Calculated properties

In1 N1 by GFN1-xTB (tight binding) -> V/N 17.4 Å³/atom; vs experiment: volume = 15.39 Å³/atom (diffraction)
La1 O3 Sc1 in P-6m2, hexagonal, on the lattice of LaLuO3 by DFT (PBEsol) -> K_0 84 GPa
Au1 Ge1 Sc1 in F-43m, cubic by DFT (PBEsol) -> direction-averaged hole mass m_h (harmonic mean) 0.240 m₀, Voigt–Reuss–Hill shear modulus 44.83 GPa, Hill Young's modulus E_H 118.3 GPa, elastic constant C11 147.0 GPa, elastic constant C12 90.29 GPa
B4 N1 P3 in P-43m, cubic by PET-OMat-S (machine-learned potential) -> K_0 177 GPa
KAsS2 in R-3m by PET-OMat-S (machine-learned potential) -> K_0 46 GPa
Na in P6_3/mmc, hexagonal by DFT (PBE) -> V/N 36.4 Å³/atom; vs experiment: volume = 37.81 Å³/atom (5 K, diffraction)
Ge1 P3 in R-3m, rhombohedral, on the lattice of SnP3 by PBE+rVV10L -> mean density of states in a window of roughly ±0.2 eV centred on E_F 0.260 states/eV per atom
beta-Sn, +2.4% biaxial strain in the (001) plane by WC -> basal-plane ρλ 7.635 10⁻¹⁶ Ω m², bulk resistivity × MFP, c direction 9.183 10⁻¹⁶ Ω m², mean in-plane stress (negative in compression) 1.951 GPa
rock-salt YS, +2% uniaxial strain along [110] by DFT (PBEsol) -> lowest zone-centre optic mode frequency (negative when imaginary) 292.3 cm^-1, mean free path l_e of conduction electrons at 300 K 5.075 nm
zinc-blende BN by GW (G0W0@PBEsol) -> theoretical smallest valence-to-conduction band gap at the same k-point 11.01 eV; vs experiment: BN (hexagonal (h-BN), P63/mmc): smallest direct gap = 6.45 eV (film, doped, 300 K, photocurrent excitation spectroscopy)
Heusler LiNi2Ge in Fm-3m, cubic by DFT-LDA -> V/N 10.7 Å³/atom
3C-SiC in F-43m, cubic, -1% uniaxial strain along [001] by DFT-LDA (remark: doubtful: the result may have an error that comes from the set-up or the analysis) -> CBM effective mass 0.30 m₀; vs experiment: unstrained SiC (zincblende, F-43m): electron mass = 0.31 m_e
RhO2 in P42/mnm by DFT (PBEsol) -> V/N 10.2 Å³/atom
Cu2 O1 in Pn-3m, cubic, +1.5% biaxial strain in the (001) plane, other dimensions held by DFT-LDA -> theoretical band gap E_g 0.49 eV; vs experiment: unstrained Cu2 O1 (cuprite, Pn-3m): band gap = 2.0 eV
ThCr2Si2-type BaRu2As2 in I4/mmm, tetragonal by r2SCAN meta-GGA -> unit-cell edge length a 4.164 Å, c-axis lattice parameter 12.40 Å, mass per unit volume 7.556 g cm⁻³, mean distance to the closest neighbouring atom 2.632 Å; vs experiment: a = 4.152, c = 12.25 Å (ThCr2Si2-type tetragonal, 300 K, powder XRD)
cubic BaCl2 in Fm-3m, at 6 GPa by DFT (PBEsol) -> unit-cell edge length a 6.934 Å, mass per unit volume 4.148 g cm⁻³, mean distance to the closest neighbouring atom 3.003 Å, distance from chlorine to the closest atom in its first coordination shell 3.003 Å, distance from chlorine to the furthest atom in its first coordination sphere 3.003 Å, (V − V_0)/V_0 -12.23 %; vs experiment: BaCl2 (Pnma) at ambient pressure: density = 3.856 g/cm³ (297 K); BaCl2 (fluorite, Fm-3m) at ambient pressure: a = 7.34 Å
RhGa3 in Pm-3m by r2SCAN meta-GGA -> mass per unit volume 8.819 g cm⁻³, mean distance to the closest neighbouring atom 2.749 Å, unit-cell edge length a 3.888 Å, mean Ga-site bond distance (CN = 12) 2.749 Å
Cu2 Pt1 Rh1 in P4mm, tetragonal by DFT (PBEsol) -> lowest zone-centre optic mode frequency (negative when imaginary) 114.4 cm^-1, basal-plane resistivity due to electron-phonon scattering at 300 K 12.66 uOhm cm, 300 K lattice-scattering resistivity along c 17.49 uOhm cm, λ_e-ph 0.311, mean free path l_e of conduction electrons at 300 K 6.304 nm
antifluorite Rb2Se in Fm-3m, -1.2% biaxial strain in the (001) plane by r2SCAN meta-GGA -> V/N 42.9 Å³/atom; vs experiment: unstrained Rb2Se (Fm-3m): volume = 42.97 Å³/atom (diffraction)
Li5 Mg3 in Cmmm, orthorhombic by DFT (PBE) -> K_0 22 GPa
Al1 As1 In1 P3 in P3m1, trigonal by GFN1-xTB (tight binding) -> V/N 22.2 Å³/atom
marcasite-type FeSe2 by DFT (PBEsol) (remark: without LO-TO splitting) -> maximum zone-center phonon frequency (no LO-TO splitting) 327 cm^-1
Pt2 Si1 in I4/mmm, tetragonal by r2SCAN meta-GGA -> mean density of states in a window of roughly ±0.2 eV centred on E_F 0.234 states/eV per atom, ⟨v_F⟩ 11.18 10⁵ m/s, direction-averaged Drude plasma frequency 7.356 eV, bare in-plane plasma frequency ω_p,ab 6.167 eV, ω_p ∥ c 9.288 eV, ρ_0λ averaged over transport directions 11.06 10⁻¹⁶ Ω m²
Cu in Fm-3m, -1.6% biaxial strain in the (001) plane by r2SCAN meta-GGA -> electron-phonon resistivity at 300 K 1.7 uOhm cm; vs experiment: unstrained Cu (Fm-3m): resistivity = 1.72 μΩ cm (OFHC copper)